{"formula": "monoclinic nitrogen monosulfide", "sg": "P21/c, no. 14", "case": "at a pressure of 6 GPa", "xc": "rVV10", "remark": "doubtful: a label or description may not fit the structure that was computed", "calculated band gap [eV]": 1.2}
{"formula": "rhombohedral AlCTi2", "sg": "R3m, no. 160", "xc": "HSE", "calculated band gap [eV]": 0.0, "experiment": "AlCTi2 (MAX phase): band gap 0 eV (metallic, no gap)"}
{"formula": "MgHgS2", "sg": "P-4m2", "xc": "GGA-PBEsol", "calculated band gap [eV]": 1.1}
{"formula": "monoclinic Ag2CdGeSe3Te", "sg": "Cm, no. 8", "case": "under biaxial strain of +1.6% in the (010) plane, other dimensions fixed", "xc": "HSEsol", "calculated band gap [eV]": 0.6}
{"formula": "tetragonal Cd3Hg2Te5", "sg": "I-4m2, no. 119", "xc": "TASK", "calculated band gap [eV]": 0.9}
{"formula": "YScCu2Ge2", "sg": "P3m1", "case": "on the lattice of YScAu2Ge2", "xc": "DFT-LDA", "calculated band gap [eV]": 0.0}
{"formula": "orthorhombic lead metastannate", "sg": "Pnma, no. 62", "xc": "DD-r2SCANH", "calculated band gap [eV]": 3.4, "experiment": "PbSnO3 (Fd-3m): band gap 2.8 eV (powder, UV-vis diffuse reflectance)"}
{"formula": "tetragonal NiScZnZr", "sg": "P4mm, no. 99", "xc": "HSE", "calculated band gap [eV]": 0.0}
{"formula": "trigonal C3SiTiW", "sg": "P3m1, no. 156", "xc": "HSE", "calculated band gap [eV]": 0.0}
{"formula": "monoclinic Hf4SeTe3", "sg": "C2, no. 5", "xc": "N12-SX", "calculated band gap [eV]": 0.0}
{"formula": "orthorhombic CaIrPd", "sg": "Imma, no. 74", "xc": "HSE", "calculated band gap [eV]": 0.0}
{"formula": "rhombohedral AlAsPTl", "sg": "R3m, no. 160", "xc": "sX-LDA", "calculated band gap [eV]": 0.3}
{"formula": "tetragonal Al3Ga2P5", "sg": "I-4m2, no. 119", "case": "constrained to the Ga2Al3As5 lattice", "xc": "M06", "calculated band gap [eV]": 2.6}
{"formula": "rhombohedral AsClSe", "sg": "R3m, no. 160", "xc": "vdW-DF", "calculated band gap [eV]": 1.2}
{"formula": "LiHgBiF6", "sg": "P3", "xc": "GGA-PBEsol", "calculated band gap [eV]": 3.1}
{"formula": "monoclinic BaI5La", "sg": "C2/c, no. 15", "xc": "AM05", "calculated band gap [eV]": 2.2}
{"formula": "TiAgAl6", "sg": "P4/mmm", "case": "on the lattice of TiCuAl6", "xc": "HSE", "calculated band gap [eV]": 0.0}
{"formula": "rock-salt niobium(IV) carbide", "sg": "Fm-3m, no. 225", "case": "sheared by +1.8% between the [110] and [001] axes", "xc": "rSCAN", "calculated band gap [eV]": 0.0, "experiment": "unstrained NbC (Fm-3m): band gap 0 eV (a metal, no gap)"}
{"formula": "hexagonal Lu2MgN", "sg": "P63/mmc, no. 194", "xc": "rev-vdW-DF2", "calculated band gap [eV]": 0.0}
{"formula": "monoclinic Br3ClKPdTl", "sg": "Pm, no. 6", "xc": "RS-DDH", "calculated band gap [eV]": 3.6}
{"formula": "Ti2Hf3CN4", "sg": "P-6m2", "xc": "MS-PBEl", "calculated band gap [eV]": 0.0}
{"formula": "monoclinic GePdS4", "sg": "P2/m, no. 10", "case": "constrained to the PdGeSe4 lattice", "xc": "vdW-DF-cx", "remark": "doubtful: the gap is so narrow that the bands may be crossed or inverted", "calculated band gap [eV]": 0.1}
{"formula": "rhombohedral strontium zincate", "sg": "R-3m, no. 166", "case": "biaxially strained by -1% in the (10-10) plane", "xc": "vdW-DF", "calculated band gap [eV]": 2.2, "experiment": "SrZnO2 (Pnma): band gap 3.95 eV (nanostructure, optical absorption edge)"}
{"formula": "orthorhombic B2CaIr2", "sg": "Fddd, no. 70", "xc": "HSE12s", "calculated band gap [eV]": 0.0}
{"formula": "orthorhombic CuRu", "sg": "Pmma, no. 51", "xc": "HSE12", "calculated band gap [eV]": 0.0}
{"formula": "beta-Ga2O3", "sg": "C2/m", "case": "-2% biaxial strain in the (001) plane", "xc": "B3PW91", "calculated band gap [eV]": 4.6, "experiment": "Ga2O3 (C2/m): optical gap 4.92 eV (the energy of the lowest exciton, at an unstated temperature, by spectroscopic ellipsometry, on a single crystal)"}
{"formula": "tetragonal cesium lead tribromide", "sg": "I4/mcm, no. 140", "xc": "DD-r2SCANH", "calculated band gap [eV]": 3.3}
{"formula": "orthorhombic BaLa2Zn2", "sg": "Cmmm, no. 65", "case": "constrained to the BaCa2Zn2 lattice", "xc": "r²SCAN", "calculated band gap [eV]": 0.0}
{"formula": "orthorhombic Ni5Ti", "sg": "Cmmm, no. 65", "case": "under uniaxial strain of -3% in the [001] direction", "xc": "r2SCAN+rVV10", "calculated band gap [eV]": 0.0}
{"formula": "In4NPAs2", "sg": "Amm2", "xc": "vdW-DF", "calculated band gap [eV]": 0.0}
{"formula": "tetragonal InRu3Zr2", "sg": "P4/mmm, no. 123", "xc": "HSE", "calculated band gap [eV]": 0.0}
{"formula": "monoclinic Cd2O6SrW", "sg": "C2/m, no. 12", "xc": "Hartree-Fock", "calculated band gap [eV]": 11.8}